Simulation summary

Formula	Symmetry	System	observed	Functional	Remark	Result
cubic perovskite PbTiO3	-	started as Pmmm	PbTiO3 (macedonite, P4mm): formation enthalpy = -2.4847 eV/atom (298.15 K)	DFT-PBE	doubtful: it includes the strain energy of another functional's geometry	enthalpy of formation -2.24 eV/atom
3C-GaP	-	-2% uniaxial strain along [110]	-	PBE+D3	-	lowest optical phonon frequency at Γ (imaginary shown as negative) 352.0 1/cm
tetragonal Al5 As1 Ga2 N8	P-42m, no. 111	-	-	vdW-DF	doubtful: the gap is so narrow that the bands may be inverted	hole conductivity effective mass (directional harmonic mean) 1.175 m_e
tetragonal Mo5 W1	P4/mmm, no. 123	-0.8% uniaxial strain along [001]	-	DFT-PBEsol	-	calculated bandgap energy 0.00 eV
trigonal As1 Ga6 P5	P3m1, no. 156	-	-	DFT-PBE	-	enthalpy of formation -0.39 eV/atom
BiTe	P63/mmc	-	BiTe (P-3m1): formation enthalpy = -34 kJ/mol (298 K, EMF of concentration cells)	PET-MAD-S 1.6 (machine-learned potential)	doubtful: it includes the strain energy of another functional's geometry	enthalpy of formation 0.11 eV/atom
Cd4SSe2Te	Pm	-	-	DFT-PBEsol	-	enthalpy of formation -0.51 eV/atom
BaHg2As2	I4/mmm	+1.2% uniaxial strain along [110]	-	WC	-	mean density of states in a window of roughly ±0.2 eV centred on EF 0.211 states/eV per atom; strain energy per atom 0.536 meV atom⁻¹; uniaxial stress (+ tensile, − compressive) 0.512 GPa
cubic Mn1 Zn1	Pm-3m, no. 221	-	-	DFT (LDA)	doubtful	avg. Fermi velocity vF 2.574 10⁵ m/s
omeiite (OsAs2)	Pnnm	-	density = 11.191 g/cm³ (loellingite), a = 5.406, b = 6.175, c = 2.994 Å (298 K, diffraction, on the paper's own axes)	DFT-PBEsol	-	crystallographic density Dx 11.16 g cm⁻³; mean distance to the closest neighbouring atom 2.442 angstrom; unit cell dimension a 5.428 angstrom; b-axis lattice constant 6.195 angstrom; unit cell dimension c 3.010 angstrom; mean distance d_avg of the 6 nearest atoms from the Os site 2.470 angstrom
rhombohedral Ag2 Au1 Cu1 In1	R3m, no. 160	-	-	WC	-	mean density of states in a window of roughly ±0.2 eV centred on EF 0.292 states/eV per atom
monoclinic As1 Ga4 P2 Sb1	Cm, no. 8	-	-	GFN1-xTB (tight binding)	-	Hill-averaged shear modulus GH 31.63 GPa; E_Hill 81.17 GPa; ν (Hill average) 0.283; theoretical Vickers hardness (Hv, empirical model) 4.776 GPa; longitudinal wave speed cL in a polycrystal 4.769 km/s; transverse acoustic velocity vT in polycrystalline form 2.624 km/s